DFT results

Within SCAN, CaMgSi in P4/nmm, No. 129 is found to have an average volume per atom of 23.1 Å³/atom. When CaMgSi (Pnma) is measured, the volume is 22.93 Å³/atom (296 K, diffraction).